crystal  symmetry  system  functional  result  experiment
Mo1 S4 Ta1  Pm  -  PBE+D3(BJ)  a-axis lattice constant 5.610 Å; b lattice parameter 3.234 Å; c 6.170 Å; mass density 6.314 g/cc; nearest-neighbor distance averaged over all atoms 2.422 Å; average bond length from Mo to its 6 closest atoms 2.418 Å  -
ordered W₀.₅Mo₀.₅S₀.₂₅Se₁.₇₅  P3m1  -  r²SCAN+D3(BJ)  a-axis lattice constant 3.283 Å; c 25.92 Å  -
ordered Hf₀.₅Zr₀.₂₅Ti₀.₂₅N  Pmmm  C_N (next to 4 Hf and 2 Ti), 25% C  PBEsol  a-axis lattice constant 3.185 Å; b lattice parameter 4.445 Å; c 6.341 Å; mean distance between the dopant and its 6 nearest neighbours 2.219 Å; relative change in mean atomic volume 2.049 %  -
Zr5Al2C3  C2/m  Ti substituting for Zr (site 3 of 3), 1 in 15  PBEsol  a-axis lattice constant 5.692 Å; b lattice parameter 3.286 Å; c 17.18 Å; mean distance between the dopant and its 3 nearest neighbours 2.156 Å; relative change in mean atomic volume -1.353 %  -
β-Si₃N₄  P6₃/m  S_N (site 1 of 2), 1 in 16  PBEsol  a-axis lattice constant 7.744 Å; c 2.958 Å; mean distance between the dopant and its 3 nearest neighbours 2.142 Å; relative change in mean atomic volume 4.747 %  -
O1 Zr3  P6₃22  -  PBEsol  a-axis lattice constant 5.585 Å; c 5.156 Å  O1 Zr3 (P6322): a = 5.617, c = 5.185 Å (powder, doped, neutron diffraction)
B1 P1 S4  I4̄  -  r2SCAN  a-axis lattice constant 5.337 Å; c 8.027 Å; mass density 2.470 g/cc; nearest-neighbor distance averaged over all atoms 1.953 Å; minimum nearest-neighbour distance 1.931 Å  B1 P1 S4 (α, orthorhombic, I222): density 2.12 g/cm³ (calculated from measured lattice parameters, X-ray)
ordered Sn₀.₅Si₃.₅GeC₃  Pm  P_Si (site 4 of 7), 1 in 14  PBEsol  a-axis lattice constant 5.813 Å; b lattice parameter 3.272 Å; c 11.20 Å; mean distance between the dopant and its 2 nearest neighbours 1.888 Å; relative change in mean atomic volume 0.049 %  -
Pt1 Si1 Ti1  I4̄m2  Ta_Ti, under -0.8% of biaxial strain in the (001) plane (on the ordered crystal's own axes), 12.5% Ta  PBE  a-axis lattice constant 4.138 Å; c 5.985 Å; mean distance between the dopant and its 4 nearest neighbours 2.559 Å; relative change in mean atomic volume 0.575 %  -
kesterite Ag₂ZnSnTe₄  -  Sb_Sn, 1 in 4  PBEsol  a-axis lattice constant 6.355 Å; c 12.42 Å; mean distance between the dopant and its 4 nearest neighbours 2.877 Å; relative change in mean atomic volume 0.555 %  -
ordered InP₀.₅As₀.₅  P4̄m2  -  PBE  a-axis lattice constant 4.292 Å; c 6.081 Å  -
ordered InSb₀.₅As₀.₅  Cm  -  PBEsol  a-axis lattice constant 7.706 Å; b lattice parameter 13.38 Å; c 7.701 Å; mass density 5.665 g/cc; nearest-neighbor distance averaged over all atoms 2.683 Å; β angle of the conventional unit cell 109.2 °  -